{"compound": "hexagonal Ti-Ni-Al compound TiNiAl", "space_group": "P63/mmc, no. 194", "method": "PBEsol", "density of states within about 0.2 eV of the Fermi level [states/eV per atom]": 0.734}
{"compound": "tetragonal U-Ru-Ga compound URuGa5", "space_group": "P4/mmm, no. 123", "system": "shear strain of +2.4% between the [110] and [001] directions", "method": "r2SCAN", "remark": "not the ground state", "magnetic moment [μB per atom]": 0.32}
{"compound": "tetragonal magnesium mercury beryllium telluride MgHg2Be2Te5", "space_group": "I-4m2, no. 119", "method": "HSE06", "calculated band gap [eV]": 1.60}
{"compound": "cubic FeAl (iron monoaluminide)", "space_group": "Pm-3m, no. 221", "system": "(111) plane strained biaxially by +1.6%", "lab value": "unstrained FeAl (Pm-3m): ordered moment = 0 μB (for Fe)", "method": "LDA", "density of states within about 0.2 eV of the Fermi level [states/eV per atom]": 1.194, "mean Fermi velocity [10⁵ m/s]": 3.014, "spin polarisation near the Fermi level [%]": -62.46, "largest spin moment on one atom [μB]": 0.652}
{"compound": "hexagonal manganese iron germanide MnFeGe", "space_group": "P63/mmc, no. 194", "system": "external pressure of 3 GPa", "method": "LDA", "magnetic moment [μB per atom]": 0.88}
{"compound": "cubic Mo-Fe compound Mo3Fe", "space_group": "Pm-3n, no. 223", "method": "PBEsol", "volume [Å³ per atom]": 14.3}
{"compound": "CsSiN", "space_group": "P4/nmm", "method": "r2SCAN+SOC", "calculated band gap [eV]": 2.78}
{"compound": "orthorhombic cesium lutetium cadmium selenide CsLuCdSe3", "space_group": "Cmcm, no. 63", "method": "optB88-vdW", "electron effective mass [electron masses]": 0.22}
{"compound": "cubic strontium scandium gold oxide Sr2ScAuO6", "space_group": "Fm-3m, no. 225", "method": "PBEsol", "static dielectric constant": 32.7}
{"compound": "trigonal ordered Na0.5Li0.5TaS2", "space_group": "P-3m1, no. 164", "method": "PBEsol", "lowest optical phonon at the zone centre (negative if imaginary) [cm⁻¹]": 45.39, "mean electronic relative permittivity": 11.06, "long-wavelength refractive index (mean over directions)": 3.325}
{"compound": "PtAuAs2", "space_group": "P-3m1", "method": "PET-OMat-S (machine-learned potential)", "formation energy [eV per atom]": -0.10}
{"compound": "rhombohedral Eu-Hg compound EuHg", "space_group": "R-3m, no. 166", "method": "HSE06", "remark": "doubtful: it includes the strain energy of another functional's geometry", "energy relative to the CsCl type structure [meV/atom]": 172.2}
{"compound": "RuCu3Al5", "space_group": "I-4m2", "method": "PET-OMat-S (machine-learned potential)", "formation energy [eV per atom]": -0.05}
{"compound": "orthorhombic Sc4GeTe3", "space_group": "Cmmm, no. 65", "system": "atomic ordering with Cmmm symmetry", "method": "PBEsol", "calculated band gap [eV]": 0.00}
{"compound": "LiAgVF6", "space_group": "P312", "system": "on the lattice of NaLiVF6", "method": "OFR2", "density of states within about 0.2 eV of the Fermi level [states/eV per atom]": 0.669, "spin polarisation near the Fermi level [%]": 100, "largest spin moment on one atom [μB]": 1.100}
{"compound": "tetragonal vanadium niobium germanide V2NbGe2", "space_group": "P4/mbm, no. 127", "method": "PBEsol", "volume [Å³ per atom]": 14.6}
{"compound": "Pd9AuSn2", "space_group": "P4/mmm", "method": "PBEsol", "remark": "without LO-TO splitting", "highest zone-center phonon [cm⁻¹]": 209}
{"compound": "rhombohedral beryllium cadmium selenide BeCd6Se7", "space_group": "R3, no. 146", "method": "GW (G0W0@r2SCAN)", "calculated smallest direct gap [eV]": 1.869}
{"compound": "hexagonal magnesium zirconium carbide MgZr3C2", "space_group": "P63/mmc, no. 194", "method": "r2SCAN", "density of states within about 0.4 eV of the Fermi level [states/eV per atom]": 0.512}
{"compound": "AsF3", "space_group": "P63/mmc", "method": "HSE06+BSE", "binding energy of the lowest direct exciton [eV]": 0.618, "energy of the lowest bright exciton [eV]": 4.407, "onset of strong absorption (10 per μm) [eV]": 4.217, "reflectance at 589 nm [%]": 17.31, "refractive index at 589 nm": 2.425}
{"compound": "monoclinic Ti-Ni-Al compound TiNiAl6", "space_group": "C2/m, no. 12", "system": "C2/m chemical order, 83% hetero-pairs", "method": "BLYP", "remark": "doubtful: it includes the strain energy of another functional's geometry", "energy relative to the C2/m order with 50% unlike pairs [meV/atom]": -0.342}
{"compound": "orthorhombic IrPTe", "space_group": "Pmn21, no. 31", "method": "PBEsol", "lowest optical phonon at the zone centre (negative if imaginary) [cm⁻¹]": 100.6}
{"compound": "orthorhombic ZrS3 (zirconium trisulfide)", "space_group": "Cmcm, no. 63", "system": "uniaxial strain ∥ [001]: +1.5%", "lab value": "unstrained ZrS3 (P21/m): band gap = 2.0 eV (roughly, at an unstated temperature)", "method": "HSE06+D3", "calculated band gap [eV]": 1.97}
{"compound": "hexagonal Lu-Ru-Ga-Zn compound Lu3RuGa2Zn3", "space_group": "P-62m, no. 189", "method": "HSE06", "remark": "without LO-TO splitting", "highest zone-center phonon [cm⁻¹]": 182}
{"compound": "orthorhombic HgAg2SiS4", "space_group": "Pmn21, no. 31", "system": "(001) plane strained biaxially by -4.5%", "method": "PBE0", "calculated smallest direct gap [eV]": 2.361, "median energy of the optical transitions [eV]": 7.373}
{"compound": "Zr3GeO8", "space_group": "I-42m", "system": "at 1.5 GPa", "method": "r2SCAN", "calculated smallest direct gap [eV]": 4.769}
{"compound": "rhombohedral gold copper fluoride AuCuF6", "space_group": "R-3, no. 148", "method": "LDA", "volume [Å³ per atom]": 12.6}
{"compound": "cubic beryllium lead sulfide BePb3S4", "space_group": "P-43m, no. 215", "method": "r2SCAN", "formation energy [eV per atom]": -0.50}
{"compound": "monoclinic AgPAsN", "space_group": "C2, no. 5", "system": "C2 chemical order, 50% hetero-pairs", "method": "rMS-RPBEl", "remark": "doubtful: the cells may differ in a second way, such as a distortion that only some of them made, so their differences needn't come from the stated change", "density of states within about 0.4 eV of the Fermi level [states/eV per atom]": 0.231}
{"compound": "hexagonal titanium manganese antimonide Ti6MnSb2", "space_group": "P-62m, no. 189", "method": "TM", "remark": "doubtful: it includes the strain energy of another functional's geometry", "formation energy [eV per atom]": -0.43}
{"compound": "triclinic C7H7NO3S", "space_group": "P-1, no. 2", "method": "PET-MAD-S 1.6+D3(BJ) (machine-learned potential)", "lowest optical phonon at the zone centre (negative if imaginary) [cm⁻¹]": 42.51}
{"compound": "Ti3Ru4Ni2Al3", "space_group": "P3m1", "method": "WC", "calculated band gap [eV]": 0.00}